Computed values

| Formula | Space group | Case | Theory | Remark | Result | experiment |
|---|---|---|---|---|---|---|
| sulphohalite (ClFNa6O8S2) | - | - | DFT (r2SCAN) | - | computed direct band gap 5.62 eV | - |
| tetragonal BCuS2 | I-42d, tetragonal | - | hybrid DFT (HSE06) | - | mean atomic volume 14.2 Å³ per atom | - |
| ThIr2Al2 | P4/nmm | - | DFT (r2SCAN) | - | computed band-gap energy 0.00 eV | - |
| monoclinic B8CrV | P2/m, monoclinic | - | DFT (r2SCAN) | - | E_form -0.29 eV per atom | - |
| Na2SnGeF6 | Pm | - | rev-vdW-DF2 | - | density 3.56 g/cm3; formation energy ΔEcp relative to the most competing phases 46 meV/atom | - |
| monoclinic Na2Sn5Zn | C2, monoclinic | - | DFT (r2SCAN) | - | density 5.15 g/cm3; cohesive energy Ec 2.65 eV per atom; DOS at EF 0.00 per eV per atom | - |
| hexagonal As2GaGeNa | P6_3mc, hexagonal | - | DFT (r2SCAN) | - | total magnetic moment per atom 0.00 μ_B/atom | - |
| La2Dy4O9 | Cm | - | hybrid DFT (HSE06) | 4f levels left out | computed band-gap energy 4.96 eV | - |
| monoclinic Cr3Fe2Na5S10 | C2/m, monoclinic | - | DFT (r2SCAN) | - | density 3.24 g/cm3; formation energy ΔEcp relative to the most competing phases 32 meV/atom; cohesive energy Ec 3.83 eV per atom | - |
| orthorhombic CrCs2P2 | Cmcm, orthorhombic | - | r2SCAN+rVV10 | the magnetic order is undecided | total magnetic moment per atom 0.00 μ_B/atom | - |
| Gd6BSb2 | P-62m | - | DFT-PBE | - | mean atomic volume 26.8 Å³ per atom | - |
| rhombohedral F3LiPd | R3c, rhombohedral | - | BEEF-vdW | - | highest magnetic moment on any atom 1.25 Bohr magnetons; μ_0M_s 0.00 T; energy by which FM order is favored over the best competing order -109 meV per magnetic atom | - |
| rock-salt NaF | Fm-3m | ion: Na, by: vacancy | the learned potential PET-MAD (on structures that it relaxed and DFT didn't) | - | Em(V_Na) along the lowest-barrier path (MLIP) 0.75 eV; Em(V_Na) for 3D percolation (MLIP) 0.75 eV | - |
| tetragonal ordered Hf0.75Ti0.25O2 | I-42m, tetragonal | - | r2SCANh | - | E_form -3.68 eV per atom | - |
| monoclinic lithium tetraiodoindate (LiInI4) | C2, monoclinic | - | DFT-PBE | - | mean atomic volume 67.7 Å³ per atom | LiInI4 (P21/c): volume = 40.04 Å³/atom (diffraction) |
| rhombohedral Ni3SiV2 | R-3m, rhombohedral | - | DFT (r2SCAN) | - | E_form -0.43 eV per atom | - |
| elpasolite Cs2NaLuBr6 | Fm-3m | - | r2SCAN+rVV10 | - | total magnetic moment per atom 0.00 μ_B/atom | - |
| hexagonal CFeLi2 | P6/mmm, hexagonal | - | DFT (r2SCAN) | - | shear modulus 47 GPa; elastic modulus 114 GPa | - |
| orthorhombic BaSSe2Sn | Pnma, orthorhombic | - | r2SCAN+rVV10 | - | E_form -1.29 eV per atom | - |
| Ba4NI4F | Pban | - | r2SCAN+rVV10 | - | total magnetic moment per atom 0.00 μ_B/atom | - |
| orthorhombic Cs2MnSe2 | Ibam, orthorhombic | - | hybrid DFT (HSE06) | - | computed band-gap energy 3.20 eV | - |
| hexagonal RuS6Ta3 | P6_322, hexagonal | - | DFT (r2SCAN) | - | shear modulus 89 GPa; elastic modulus 214 GPa | - |
| SrSc2O4 | Cmcm | - | r2SCAN+U | - | mean atomic volume 12.6 Å³ per atom | - |
| orthorhombic NaNi2O4 | Imma, orthorhombic | - | r2SCAN+U | - | E_form -1.07 eV per atom | - |
| tetragonal F6FeHe2Zr | I4/mmm, tetragonal | - | r2SCAN+U | - | highest magnetic moment on any atom 3.48 Bohr magnetons; μ_0M_s 0.00 T; energy by which FM order is favored over the best competing order -1 meV per magnetic atom | - |
| monoclinic CrO5PV | C2/c, monoclinic | - | r2SCAN+U | - | mean atomic volume 11.0 Å³ per atom | - |
| Rb2PtI5 | P4/mmm | - | r2SCAN+rVV10 | - | mean atomic volume 41.9 Å³ per atom | - |
| Hf3N4 | P2/m | - | DFT-PBE | - | mean atomic volume 16.0 Å³ per atom | Hf3N4 (I-43d): volume = 10.75 Å³/atom (diffraction) |
| arsenopyrite-type RuSbTe | P21/c | - | hybrid DFT (HSE06) | - | computed band-gap energy 1.09 eV | band gap = 0.5 eV |
| tetragonal HgO6Sr2W | I4/m, tetragonal | - | r2SCAN+rVV10 | - | E_form -2.42 eV per atom | - |
| orthorhombic Al2Sn2Sr3 | Immm, orthorhombic | - | DFT-PBE | - | density 4.09 g/cm3; formation energy ΔEcp relative to the most competing phases -10 meV/atom; cohesive energy Ec 3.09 eV per atom; DOS at EF 0.30 per eV per atom | - |
| hexagonal BMgRh | P-62m, hexagonal | - | DFT-PBE | - | mean atomic volume 12.1 Å³ per atom | - |